DFT results

We ran HSE06 on neutral V_{O} in TaFeRa2O6 (space group Fm-3m) (40-atom supercell) (remark: not the ground state; doubtful) and found that its calculated maximum bandgap in the neighbourhood of the Fermi energy is 1.243 eV.
When VSc2O5 (space group I-4) is calculated with PBE0 (remark: doubtful), the calculated maximum bandgap in the neighbourhood of the Fermi energy is 1.976 eV.
We ran RS-DDH on rubidium hydrosulfide (space group R3m) and found that its calculated maximum bandgap in the neighbourhood of the Fermi energy is 5.848 eV and its calculated gap between the highest occupied and lowest unoccupied levels is 5.848 eV.
We ran HSE06 on zinc tin antimonide (space group I-42d) and found that its calculated maximum bandgap in the neighbourhood of the Fermi energy is 0.447 eV and its calculated gap between the highest occupied and lowest unoccupied levels is 0.447 eV. When ZnSnSb2 (I-42d) is measured, the band gap is 0.4 eV (chalcopyrite).
We ran B3LYP on a neutral O vacancy (next to 2 Ge and 1 Si) in GeSiO4 (space group P-421m) (24-atom cell) and found that its calculated maximum bandgap in the neighbourhood of the Fermi energy is 4.637 eV and its calculated gap between the highest occupied and lowest unoccupied levels is 4.637 eV.
When W_{Cd} in wurtzite cadmium sulfide (1 out of 18) is calculated with optB88-vdW (remark: doubtful: the moment doesn't fit the electron count, so bands are partly filled on this k-mesh), the calculated maximum bandgap in the neighbourhood of the Fermi energy is 1.219 eV and the calculated gap between the highest occupied and lowest unoccupied levels is 0.000 eV. Measurements on undoped CdS (P63mc) find a band gap of 2.42 eV (bulk).
We ran DD-RSH-CAM on 4H-tin disulfide and found that its calculated maximum bandgap in the neighbourhood of the Fermi energy is 2.498 eV and its calculated gap between the highest occupied and lowest unoccupied levels is 2.498 eV. Experimentally, SnS2 (P63mc) has a band gap of 2.22 eV (4-layer polytype, optical absorption).
When ramsdellite titanium dioxide (space group Pnma) is calculated with LDA, the calculated maximum bandgap in the neighbourhood of the Fermi energy is 2.475 eV and the calculated gap between the highest occupied and lowest unoccupied levels is 2.475 eV. Experimentally, TiO2 (TiO2(B)) has a band gap of 3.0 eV (n-type).